TiCo2Al in P4/mmm, -3% uniaxial strain along [001]
functional: DFT-LDA
N(E) within ~0.2 eV of E_F: 0.832 states/eV per atom
average Fermi velocity: 2.670 10⁵ m/s
spin polarization near the Fermi level: -1.25 %
largest on-site spin moment: 0.094 Bohr magnetons
strain energy: 7.092 meV atom⁻¹
uniaxial stress σ (positive in tension): -6.400 GPa
experiment: unstrained TiCo2Al (Fm-3m): ordered moment 0.35 μB (for Co)

AuAgPd2In2 in P-6m2, no. 187
functional: DFT (PBE)
remark: doubtful
N(E) within ~0.2 eV of E_F: 0.371 states/eV per atom

BiSb3Se2Te4 in Imm2, no. 44, at 1 GPa
functional: DFT (r2SCAN)
N(E) within ~0.2 eV of E_F: 0.556 states/eV per atom

Nb2CSi in R-3m, no. 166
functional: DFT (PBEsol)
N(E) within ~0.2 eV of E_F: 0.679 states/eV per atom
average Fermi velocity: 4.895 10⁵ m/s

CaPd2As2 in I4/mmm, no. 139, -3% biaxial strain in the (001) plane
functional: DFT (PBEsol)
N(E) within ~0.2 eV of E_F: 0.413 states/eV per atom
avg. in-plane stress (+ = tension): -3.526 GPa

Ti2WRu3 in Cmmm, no. 65
functional: DFT (PBE)
N(E) within ~0.2 eV of E_F: 1.016 states/eV per atom

VPt2Se4Te2 in P-3m1, no. 164, +2% biaxial strain in the (0001) plane
functional: r2SCAN+rVV10
N(E) within ~0.2 eV of E_F: 0.496 states/eV per atom
spin polarization near the Fermi level: 66.47 %
largest on-site spin moment: 1.895 Bohr magnetons

NbWTe4, sheet, +1% biaxial strain in its plane
functional: DFT-LDA
remark: doubtful: the average over energy may be far from the value at the Fermi level itself, and can even change the other way
N(E) within ~0.2 eV of E_F: 0.699 states/eV per atom

Au3Pd4Sn2 in P-3m1
functional: DFT (PBEsol)
remark: doubtful
N(E) within ~0.2 eV of E_F: 0.712 states/eV per atom

AgCu2Sn in P-6m2, no. 187, +1.6% biaxial strain in the (0001) plane
functional: WC
N(E) within ~0.2 eV of E_F: 0.414 states/eV per atom
average Fermi velocity: 9.283 10⁵ m/s

ZrTa2TiSi4 in Pmm2, no. 25
functional: LAK
N(E) within ~0.2 eV of E_F: 0.429 states/eV per atom

Th3Ge2 in P4/mbm, -2.25% biaxial strain in the (001) plane
functional: r2SCAN+SOC
N(E) within ~0.2 eV of E_F: 0.818 states/eV per atom

CuBiOTe in P4/nmm, no. 129, -0.5% biaxial strain in the (001) plane
functional: DFT (PBE)
remark: doubtful
N(E) within ~0.2 eV of E_F: 0.092 states/eV per atom

K2WAuF6 in Fm-3m
functional: DFT (PBEsol)
remark: doubtful: a missing or small moment may come from starting with too little spin, or none
N(E) within ~0.2 eV of E_F: 1.160 states/eV per atom

Au2In in P6_3/mmc, no. 194
functional: DFT-LDA
N(E) within ~0.2 eV of E_F: 0.289 states/eV per atom

KInHf2Se6 in Amm2, no. 38
functional: DFT (PBEsol)
N(E) within ~0.2 eV of E_F: 0.223 states/eV per atom

HfCoNiSi2 in I-4m2, no. 119
functional: WC
N(E) within ~0.2 eV of E_F: 0.755 states/eV per atom

HgPBr in Cm, no. 8
functional: PBE+D3(BJ)
N(E) within ~0.2 eV of E_F: 0.117 states/eV per atom

CaHfCd6 in P4/mmm, +0.8% uniaxial strain along [100]
functional: RPBE
N(E) within ~0.2 eV of E_F: 0.587 states/eV per atom

Co6SnGeC2 in P4/mmm, no. 123
functional: DFT (PBEsol)
N(E) within ~0.2 eV of E_F: 0.870 states/eV per atom
spin polarization near the Fermi level: -0.65 %
largest on-site spin moment: 0.344 Bohr magnetons

InBNSb in Cm
functional: PBE+D3(BJ)
N(E) within ~0.2 eV of E_F: 0.347 states/eV per atom
average Fermi velocity: 6.559 10⁵ m/s

CaIn2 in P6_3/mmc, no. 194, +1.2% biaxial strain in the (0001) plane
functional: revTPSS
N(E) within ~0.2 eV of E_F: 0.182 states/eV per atom

HfWS2Se2, freestanding sheet
functional: DFT (r2SCAN)
N(E) within ~0.2 eV of E_F: 0.519 states/eV per atom

Li2Ca4ZnCd in R-3m, no. 166, -1.5% biaxial strain in the (0001) plane
functional: DFT (PBEsol)
N(E) within ~0.2 eV of E_F: 0.942 states/eV per atom
strain energy: 1.996 meV atom⁻¹
avg. in-plane stress (+ = tension): -0.849 GPa